Calculated properties

| Crystal | Symmetry | System | experimental value | Functional | Result |
|---|---|---|---|---|---|
| B2NP | No. 12 | - | - | r2SCAN+rVV10 | lattice constant a 14.59 Å; lattice constant b 2.824 Å; lattice constant c 5.031 Å; density 2.237 g/cm³; mean distance to the nearest neighbour 1.558 Å; β of the conventional cell 107.5 ° |
| HfSn3O8 | No. 47 | +3% biaxial strain in the (010) plane | - | GGA-PBEsol | lattice constant a 3.301 Å; lattice constant b 6.681 Å; lattice constant c 6.994 Å; density 7.134 g/cm³; mean distance to the nearest neighbour 2.090 Å; shortest distance from Sn to its first shell of neighbours 2.058 Å |
| Ga3AsSb2 | No. 156 | - | - | GGA-PBEsol | lattice constant a 4.206 Å; lattice constant c 20.80 Å; density 5.498 g/cm³; mean distance to the nearest neighbour 2.555 Å |
| ScInAlN3 | No. 44 | -1.5% uniaxial strain along [001] | - | GGA-PBEsol | lattice constant a 3.104 Å; lattice constant b 4.498 Å; lattice constant c 9.163 Å; density 5.939 g/cm³; mean distance to the nearest neighbour 2.115 Å; shortest distance from Sc to its first shell of neighbours 2.133 Å |
| PdTa2S2Se4 | C2/m | +1% biaxial strain in the (010) plane | - | PBE+D3(BJ) | lattice constant a 12.18 Å; lattice constant b 3.307 Å; lattice constant c 10.50 Å; density 7.489 g/cm³; mean distance to the nearest neighbour 2.473 Å; shortest distance from Ta to its first shell of neighbours 2.478 Å |
| NaBiO2 | C2/c | - | a = 7.392, b = 7.255, c = 5.882 Å (diffraction, on the paper's own axes) | GGA-PBE | lattice constant a 7.380 Å; lattice constant b 7.342 Å; lattice constant c 5.979 Å; density 6.783 g/cm³; mean distance to the nearest neighbour 2.212 Å; β of the conventional cell 127.1 ° |
| AuCu3Sn4 | No. 51 | -2% biaxial strain in the (001) plane | - | r²SCAN | lattice constant a 5.130 Å; lattice constant b 4.092 Å; lattice constant c 14.89 Å; density 9.168 g/cm³; mean distance to the nearest neighbour 2.624 Å; shortest distance from Au to its first shell of neighbours 2.565 Å |
| Rb3Au3Sb2 | R-3m | -0.75% uniaxial strain along [0001] | unstrained Rb3Au3Sb2 (R-3m): a = 6.443, c = 21.69 Å (cell listed by Materials Cloud) | GGA-PBE | lattice constant a 6.682 Å; lattice constant c 21.82 Å; density 6.441 g/cm³; mean distance to the nearest neighbour 3.082 Å; shortest distance from Sb to its first shell of neighbours 2.682 Å; longest distance from Sb to its first shell of neighbours 2.682 Å |
| Ta2NbN3 | No. 8 | - | - | GGA-PBEsol | lattice constant a 7.657 Å; lattice constant b 2.929 Å; lattice constant c 5.827 Å; density 12.91 g/cm³; mean distance to the nearest neighbour 2.212 Å; β of the conventional cell 102.0 ° |
| aluminium tantalate | No. 12 | +3% uniaxial strain along [010] | AlTaO4 (C2/m): a = 12.135, b = 3.776, c = 6.449 Å (database entry for the structure in Z. Anorg. Allg. Chem. 596, on the paper's own axes); unstrained AlTaO4 (alumotantite, Pbcn): density 7.47 g/cm³ | GGA-PBE | lattice constant a 12.13 Å; lattice constant b 3.926 Å; lattice constant c 6.476 Å; density 6.131 g/cm³; mean distance to the nearest neighbour 1.881 Å; shortest distance from Al to its first shell of neighbours 1.830 Å |
| TaNbC2 | P4/mmm | -1% biaxial strain in the (110) plane | - | GGA-PBEsol | lattice constant a 3.138 Å; lattice constant c 4.390 Å; density 11.45 g/cm³; mean distance to the nearest neighbour 2.195 Å; shortest distance from C to its first shell of neighbours 2.195 Å; longest distance from C to its first shell of neighbours 2.234 Å |
| RhCo7 | No. 69 | - | - | GGA-PBEsol | lattice constant a 4.998 Å; lattice constant b 7.054 Å; lattice constant c 9.994 Å; density 9.717 g/cm³; mean distance to the nearest neighbour 2.441 Å |
| NaCoCrO4 | No. 59 | - | - | PBE+U | lattice constant a 5.725 Å; lattice constant b 11.30 Å; lattice constant c 4.964 Å |
| In2AlN3 | No. 36 | - | - | GGA-PBE | lattice constant a 3.401 Å; lattice constant b 17.91 Å; lattice constant c 5.512 Å; density 5.910 g/cm³; mean distance to the nearest neighbour 2.038 Å; shortest distance from Al to its first shell of neighbours 1.907 Å |
| Ta2AsP | No. 44 | -2% biaxial strain in the (001) plane | - | r²SCAN | lattice constant a 3.298 Å; lattice constant b 3.334 Å; lattice constant c 11.81 Å; density 11.97 g/cm³; mean distance to the nearest neighbour 2.532 Å; shortest distance from P to its first shell of neighbours 2.514 Å |
| ScRuGa2 | No. 225 | - | - | r²SCAN | lattice constant a 6.252 Å; density 7.758 g/cm³; mean distance to the nearest neighbour 2.707 Å |